DFT results

LDA predicts that YTiNbO6 (space group P21/c) (remark: without LO-TO splitting) has an ω_max(Γ) of 862 1/cm. r2SCAN predicts that Sr2CaPbO4 (space group Fmm2) has an electron DOS mass of 2.343 mₑ, a minimum directional electron effective mass of 0.835 mₑ, an electron effective mass in the heaviest direction of 1.804 mₑ, a splitting between the lowest and next conduction bands at the conduction band minimum of 0.10 eV, a m*_DOS,h of 1.084 mₑ and a smallest principal effective mass of holes of 0.294 mₑ. HSE06 predicts that perovskite CaHfO3 has a theoretical min. direct gap of 6.15 eV. PBEsol predicts that CaMg2Si3 (space group P6/mmm) has a ΔEf of -0.06 eV atom⁻¹. r2SCAN predicts that YIrGe (space group Pnma) has a current spin polarisation (positive for majority spin) of 0.0 %, a smallest unscreened plasma frequency for any polarisation direction of 2.11 eV, an intraband plasma frequency maximised over crystal directions of 2.93 eV, a resistivity–mean free path product of 29.7 10⁻¹⁶ Ω m², a product of bulk resistivity and mean free path along the most favourable axis of 23.1 10⁻¹⁶ Ω m² and a ρλ figure of merit along the least favorable axis of 40.3 10⁻¹⁶ Ω m². r2SCAN+rVV10 predicts that PbGeSe2 (space group R3m) has a lowest optical phonon frequency of -10 1/cm and a highest zone-centre phonon wavenumber with the longitudinal-optical (LO) correction of 177 1/cm. r2SCAN predicts that beta-Si3N4 has a frequency of the strongest IR mode between 770 and 1250 cm⁻¹ of 894 1/cm, a strongest IR line intensity at 770–1250 cm⁻¹ normalized to the sum over the entire spectrum of 53 %, a maximum IR mode intensity (770–1250 cm⁻¹) of 4867 km/mol per formula unit and a volume-normalised total infrared band strength in the range 770–1250 cm⁻¹ of 109.83 km/mol per Å³. r2SCAN+rVV10 gives LiPO3 (space group Pna21) a theoretical density of 2.12 g/cm³ and an atomisation energy per atom of 5.20 eV atom⁻¹. Experiment gives LiPO3 (monoclinic, P2/c) a density of 2.461 g/cm³. r2SCAN+rVV10 gives Na3VSeS3 (space group P21) a theoretical density of 2.77 g/cm³, a decomposition energy (negative if stable) of 18 meV/atom and an atomisation energy per atom of 3.72 eV atom⁻¹. HSE06 predicts that BiBr3 (space group C2/m) has a theoretical electronic band gap of 3.49 eV. HSE06 predicts that BaCaCdBiAs (space group Cmc21) has a cell volume per atom of 32.2 Å³/atom. r2SCAN+rVV10 gives AgSb5Te4 (space group R-3m) a total magnetic moment per atom of 0.00 μB/atom. PBEsol predicts that AcRh2 (space group Fd-3m) has a theoretical density of 12.48 g/cm³ and a density of states at the Fermi level of 0.43 per eV per atom. a calculation of effective masses (r2SCAN on HSE06's structure, without spin-orbit coupling) predicts that Li4ZnP2 (space group R3m) has an average hole effective mass (r2SCAN) of 0.43 mₑ, an electron DOS mass of 0.85 mₑ, a minimum directional electron effective mass of 0.37 mₑ, an electron effective mass in the heaviest direction of 0.47 mₑ, a splitting between the lowest and next conduction bands at the conduction band minimum of 1.73 eV and a m*_DOS,h of 0.85 mₑ. r2SCAN+rVV10 gives In2O2ICl (space group Pmm2) a cell volume per atom of 21.8 Å³/atom. r2SCAN+rVV10 gives CuTh2Te6 (space group Pm) a total magnetic moment per atom of 0.00 μB/atom. r2SCAN gives PbTaS2 (space group P63/mmc) a ΔEf of -1.01 eV atom⁻¹. a calculation of effective masses (r2SCAN on HSE06's structure, without spin-orbit coupling) predicts that Mg2ScSbO6 (space group R3) has an avg. mh* of 4.91 mₑ, an electron DOS mass of 0.52 mₑ, a minimum directional electron effective mass of 0.51 mₑ, an electron effective mass in the heaviest direction of 0.61 mₑ, a splitting between the lowest and next conduction bands at the conduction band minimum of 1.40 eV and a m*_DOS,h of 14.38 mₑ. HSE06 predicts that RbGeBr3 (space group R3m) has a theoretical min. direct gap of 1.26 eV. r2SCAN gives Ca2HfTaN4 (space group R-3m) a cell volume per atom of 12.5 Å³/atom. r2SCAN gives Mg7Ge4 (space group P-43m) a theoretical density of 3.00 g/cm³, a decomposition energy (negative if stable) of 157 meV/atom, an atomisation energy per atom of 2.68 eV atom⁻¹ and a density of states at the Fermi level of 0.57 per eV per atom. r2SCAN predicts that KScO2 (space group R-3m) has a theoretical density of 3.53 g/cm³, a decomposition energy (negative if stable) of -108 meV/atom and an atomisation energy per atom of 5.66 eV atom⁻¹. Experimentally, it has a density of 3.46 g/cm³ (α-NaFeO2 type, powder). HSE06 predicts that Na2O2 (space group Cmce) has a theoretical min. direct gap of 4.79 eV. r2SCAN gives Sc3GaN (space group Pm-3m) a cell volume per atom of 16.7 Å³/atom. r2SCAN predicts that Tl2Te3 (space group Pnma) has a cell volume per atom of 35.9 Å³/atom. Experiment gives Tl2Te3 (Cc) a volume of 32.91 Å³/atom (diffraction). r2SCAN+rVV10 predicts that LaAs2 (space group Cc) has a ΔEf of -1.25 eV atom⁻¹. r2SCAN+D4 predicts that Mo2PoO8 (space group P3m1) has a theoretical electronic band gap of 3.59 eV. r2SCAN with independent particles and G0W0's gap, where absorption reaches 1 per μm gives rock-salt BaO a threshold energy hν for an absorption coefficient of 1 per micron of 4.08 eV. r2SCAN+D4 predicts that Ti2O3(CNO)2 (space group P-1) has a total magnetic moment per atom of 0.00 μB/atom. r2SCAN+rVV10 gives Rb6CdBr8F32 (space group P422) a ΔEf of -1.67 eV atom⁻¹. r2SCAN predicts that La2Bi3Te3I9 (space group Cm) has a cell volume per atom of 44.0 Å³/atom. r2SCAN+rVV10 with independent particles and HSE06's gap, at long wavelengths gives SbTeCl (space group P3m1) a zero-frequency birefringence at the independent-particle level of 0.371 and a zero-frequency IPA refractive index n(0) of 3.20.